| compound | symmetry | case | theory | remark | result | lab value |
|---|---|---|---|---|---|---|
| MgO | Fm-3m | - | RS-DDH | - | calculated widest band gap in the vicinity of the Fermi level 7.883 eV; calculated highest occupied to lowest unoccupied eigenvalue gap 7.883 eV | band gap = 7.77 eV (reflectance) |
| SrPbTi2O6 | C2/m | neutral Pb vacancy, 40-atom cell | WC | doubtful | calculated widest band gap in the vicinity of the Fermi level 1.335 eV | Pb0.5Sr0.5TiO3 (alloy): optical gap = 3.55 eV (film) |
| ordered Hg₀.₂₅Zn₀.₇₅O | Pmn2₁ | - | HISS | doubtful | calculated widest band gap in the vicinity of the Fermi level 2.008 eV | - |
| PdAu₂Ag₅ | Pbam | neutral palladium-on-gold antisite defect, 32-atom simulation cell | WC | - | density of states within about 0.4 eV of the Fermi energy 0.287 states/eV per atom | - |
| Hf₅Ti₂C₃N₄ | R3m | germanium substituting for carbon (next to 3 Hf and 3 Ti), 16.7% Ge doping | GGA-PBEsol | doubtful: the average over energy may be far from the value at the Fermi level itself, and can even change the other way | density of states within about 0.4 eV of the Fermi energy 0.309 states/eV per atom | - |
| Pt2NiAl3 | R3m | - | PBEsol+DMFT | - | maximum long-time d-shell magnetic moment in the paramagnetic phase 0.148 μB; largest instantaneous d-shell magnetic moment 1.032 μB | - |
| ordered In₀.₇₅Ga₀.₂₅As₀.₇₅Sb₀.₂₅ | P1 | neutral indium-on-antimony antisite defect, 32-atom simulation cell | HSE | - | calculated highest occupied to lowest unoccupied eigenvalue gap 0.052 eV | - |
| ordered Cd₂Zr₀.₂₅Ti₀.₇₅O₄ | P2 | - | r²SCAN | - | density 6.129 g/cm3; ⟨d_NN⟩ 2.051 Å; cell length a 6.518 Å; unit cell dimension b 6.519 Å; unit-cell edge length c 8.864 Å; β (conventional cell) 90.58 degrees | - |
| La4YAu5 | P4/mmm | (101) surface, 14.4 Å film | WC | - | vacuum work function 2.66 eV | - |
| TaRh₂ | I4₁/amd | (101) facet, 7.6 Å thin film | EV93 | - | calculated energy gap 0.00 eV | - |
| MgTi₄N₅ | Immm | (001) facet, 22.4 Å thin film | r2SCAN+rVV10 | - | density of states within about 0.2 eV of the Fermi energy 0.367 states/eV per atom | - |
| Sc₃PdO | Cmcm | nitrogen substituting for oxygen, 1 out of 6 | r2SCAN+rVV10 | - | density of states within about 0.4 eV of the Fermi energy 0.746 states/eV per atom | - |
| ZrSnS₄ | C2/c | ultrathin sheet, 1-layer-thick film | TM | - | directionally averaged hole effective mass (harmonic mean) 0.502 m0 | - |
| W3GeSi5 | - | (110) film, about 9 Å thick, with Pd for the outermost Ge | HSE | - | vacuum work function 4.50 eV | - |
| CaAgGe₂ | P2₁/m | - | r²SCAN | - | V/N 21.2 Å^3/atom | - |
| GeCr₂VSeS₅ | P1 | - | PBEsol+DMFT | - | maximum long-time d-shell magnetic moment in the paramagnetic phase 3.006 μB; largest instantaneous d-shell magnetic moment 3.264 μB | - |
| K₃WO₃F₃ | R3 | neutral potassium vacancy defect (site 2 of 3), 30-atom simulation cell | vdW-DF-C09 | doubtful: the moment doesn't fit the electron count, so bands are partly filled on this k-mesh | total magnetic moment per cell 0.877 μB; maximum site-projected spin moment 0.151 μB | - |
| Cr₂Rh₃Pt₄ | C2/m | - | r2SCAN+rVV10 | not the ground state; doubtful | net magnetic moment μ 0.41 μ_B/atom | - |
| CsVSe₂ | C2/c | (001) facet, 8.0 Å thin film | r²SCAN | - | maximum site-projected spin moment 1.946 μB | - |
| M-type gadolinium tantalate | C2/c | - | DD-RSH-CAM | - | calculated widest band gap in the vicinity of the Fermi level 6.484 eV; calculated highest occupied to lowest unoccupied eigenvalue gap 6.484 eV; maximum site-projected spin moment 6.920 μB | - |
| CaMgPt2Al | - | (100) film, about 10 Å thick | GGA-PBEsol | doubtful | density of states within about 0.2 eV of the Fermi energy 0.400 states/eV per atom | - |
| Sc2S2Se | Immm | (100) surface, 3.7 Å film | r²SCAN | - | E_surf 0.78 J m-2 | - |
| InGa₄BAs₆ | P4̄m2 | neutral arsenic vacancy defect (next to 4 Ga), 24-atom host supercell, chemical potentials taken from the elemental phases | HSE | doubtful: it includes the strain energy of another functional's geometry | formation enthalpy 3.40 eV | - |
| CdSn2S3 | Imm2 | neutral Cd vacancy, 30-atom cell, from the pure elements | HSE | doubtful: it includes the strain energy of another functional's geometry | formation enthalpy 1.97 eV | - |
| BaLaPd₂Sb₂ | P3̄m1 | neutral palladium-on-lanthanum antisite defect, 24-atom host supercell, chemical potentials taken from the elemental phases | r²SCAN | doubtful: a reported test of magnetic order or of stability may not show what is said of it | formation enthalpy 4.65 eV | - |
| laurionite-type HPbOI | - | (010) facet, 8.3 Å thin film | GGA-PBEsol | - | electron affinity (EA) 2.48 eV | - |
| CaLa₂Te₃ | P3̄m1 | - | r²SCAN | - | cell length a 4.561 Å; unit-cell edge length c 11.23 Å | - |
| AuPd2InSn2 | - | (10-10) film, about 12 Å thick (on the ordered crystal's own axes), with Bi for the outermost Sn | vdW-DF2 | - | vacuum work function 4.50 eV | - |
| Y₃PdIn₂Al₃ | P6̄2m | (101̄0) facet, 12.3 Å thin film | r²SCAN | - | E_surf 1.22 J m-2 | - |
| Li₂RaSnSe₄ | I4̄2m | (100) facet, 3.6 Å thin film | GGA-PBEsol | - | calculated energy gap 1.91 eV | - |
| pyrite platinum pernitride | - | nickel substituting for nitrogen, 1 out of 16 | r²SCAN | - | total magnetic moment per cell 1 μB; maximum site-projected spin moment 0.577 μB | - |
| CoTeS | - | phosphorus substituting for sulfur in a sheet, 1 out of 12 | HSE | doubtful | vacuum work function 4.81 eV | - |